With GGA-PBEsol, we obtain for cubic perovskite SrFeO3 in Pm-3m, no. 221 (-3% biaxial strain in the (110) plane) (remark: without LO-TO splitting) a highest Γ-point phonon frequency of 642 cm-1. Experiment gives unstrained SrFeO3 (cubic perovskite, Pm-3m) a highest zone-centre phonon of 559 cm⁻¹ (300 K, far-infrared ellipsometry).

Calculations on MnCo in Pmma, no. 51 (+1% biaxial strain in the (001) plane) with optB88-vdW (remark: without LO-TO splitting) yield a highest Γ-point phonon frequency of 284 cm-1.

Calculations on Zn2SnSe4 in I-4, no. 82 with r2SCAN meta-GGA (remark: without LO-TO splitting) yield a highest Γ-point phonon frequency of 242 cm-1.

With r2SCAN meta-GGA, we obtain for B3 BeSe (remark: without LO-TO splitting) a highest Γ-point phonon frequency of 496 cm-1. Experimentally, BeSe (F-43m) has a highest zone-centre phonon of 501 cm⁻¹ (film, Raman scattering).